Simulation summary

GaAl$_5$P$_6$ in #6, with the lattice vectors of GaAl$_5$As$_6$
functional: HSE06@PBE
theoretical band gap: 2.46 eV

bcc Fe in #229, uniaxially strained by -2.4% along [001]
functional: GGA-PBEsol
theoretical band gap: 0.00 eV
experimental value: unstrained Fe (Im-3m): band gap 0 eV (a metal, no gap)

HgTeWO$_6$ in #113
functional: PBE0@PBE
theoretical band gap: 4.64 eV

MgAl$_2$SiO$_6$ in #164
functional: GW (G0W0@PBEsol)
theoretical band gap: 4.05 eV

SnSi$_2$C$_3$ in #8
functional: GGA-PBEsol
theoretical band gap: 0.83 eV

ordered W$_{0.5}$Mo$_{0.5}$Se$_{0.25}$Te$_{1.75}$ in #156, biaxial ε$_∥$ = -1%, (0001) plane
functional: rev-vdW-DF2
theoretical band gap: 0.52 eV

ordered Ge$_{0.75}$Si$_{0.25}$ in #8, +3% biaxial strain parallel to (001), zero out-of-plane strain
functional: mBJ
theoretical band gap: 0.54 eV

ordered Mg$_{0.5}$Cd$_{0.25}$Hg$_{0.25}$Te in #8, biaxial ε$_∥$ = +1.5%, (001) plane
functional: mBJ
theoretical band gap: 1.70 eV

NaLiH2 in P4/mmm
functional: HSEsol
theoretical band gap: 4.60 eV

GaSbSeTe$_2$, ultrathin sheet
functional: LDA
remark: doubtful: the gap is so narrow that the bands may be crossed or inverted
theoretical band gap: 0.05 eV

NbWSSe3 in P3m1, +3% biaxial strain in the (0001) plane
functional: GFN1-xTB (tight binding)
theoretical band gap: 0.00 eV

Ni$_8$As$_6$BiSb in #42, uniaxially strained by +3% along [001]
functional: GGA-PBE
theoretical band gap: 0.00 eV

ordered ZnS$_{0.8}$Se$_{0.2}$ in #160, +1% [1$\bar{1}$00] uniaxial strain, lateral dimensions fixed
functional: GGA-PBEsol
theoretical band gap: 1.51 eV

bulk Janus 3R-MoSSe, uniaxially strained by +2% along [11$\bar{2}$0]
functional: SCAN
theoretical band gap: 0.76 eV
experimental value: MoSSe (Janus 1H monolayer, P3m1): optical gap 1.75 eV (monolayer, 77 K, photoluminescence)

SnGe$_2$O$_6$ in #21, at 5 gigapascals
functional: HSE06@PBE
theoretical band gap: 4.43 eV

In$_2$YAlN$_4$ in #156
functional: HSE06@PBE
theoretical band gap: 1.60 eV